{"formula": "In2Si2O7", "sg": "C2/m", "xc": "DFT-PBEsol", "computed energy band gap [eV]": 2.6}
{"formula": "Na3TaSb2O9", "sg": "P-3m1, no. 164", "xc": "PBE0@PBE", "computed energy band gap [eV]": 4.6}
{"formula": "Rb2GeSe3", "sg": "C2/m, no. 12", "xc": "PBE0@PBE", "computed energy band gap [eV]": 3.1}
{"formula": "Zn2SSe", "sg": "P3m1", "xc": "DFT-PBE", "computed energy band gap [eV]": 1.6}
{"formula": "TaV2W3", "sg": "Cmmm, no. 65", "case": "+1.5% [100] uniaxial strain, lateral dimensions fixed", "xc": "DFT (LDA)", "computed energy band gap [eV]": 0.0}
{"formula": "rock-salt TiN", "sg": "Fm-3m", "case": "+1.5% biaxial strain in the (001) plane, other dimensions held", "xc": "PBE+D3(BJ)-ATM", "computed energy band gap [eV]": 0.0, "experimental value": "unstrained TiN (rock-salt (B1), Fm-3m): band gap = 0 eV (a metal, no gap)"}
{"formula": "SiGeC4P8", "sg": "P-43m, no. 215", "xc": "DFT-PBE", "computed energy band gap [eV]": 0.0}
{"formula": "W2S3Se", "case": "sheet, +4% uniaxial strain along the shortest lattice vector", "xc": "DFT-PBE", "computed energy band gap [eV]": 1.4}
{"formula": "PbFCl", "sg": "P63/mmc, no. 194", "case": "[0001] axis strained uniaxially by +1%", "xc": "DFT-PBE", "computed energy band gap [eV]": 3.6, "experimental value": "unstrained PbFCl (P4/nmm): optical gap = 4.59 eV (single crystal, transmission edge)"}
{"formula": "stannic oxide", "sg": "P42/nmc, no. 137", "xc": "HSE03", "computed energy band gap [eV]": 2.2, "experimental value": "SnO2 (phase not stated): band gap = 3.6 eV (bulk, approximate)"}
{"formula": "TaNbSe5", "sg": "Cm, no. 8", "case": "[001] axis strained uniaxially by +1.5%", "xc": "AM05", "computed energy band gap [eV]": 0.5}
{"formula": "Sc4AlN5", "sg": "R-3m, no. 166", "xc": "optB88-vdW", "computed energy band gap [eV]": 0.2}